Task: estimate the GGA-PBEsol result for As4GeS8 (space group F-43m, No. 216) (P = 1.5 GPa).
Answer: volume per atom 21.3 Å³/atom

Task: estimate the optPBE-vdW result for KCO2H (space group Cmcm, No. 63) (ε_biax = -2% in the (100) plane).
Answer: volume per atom 13.7 Å³/atom

Q: What does r²SCAN give for Mg3Cd2ZnSe6 (space group P3m1, No. 156)?
A: The computed energy gap is 1.70 eV.

Experimentally, SiC (P3m1) at ambient pressure has a volume of 10.34 Å³/atom (diffraction).
Task: estimate the PET-MAD-S 1.6 (machine-learned potential) result for 21R-SiC (space group R3m) (at 8 GPa).
Answer: volume per atom 10.0 Å³/atom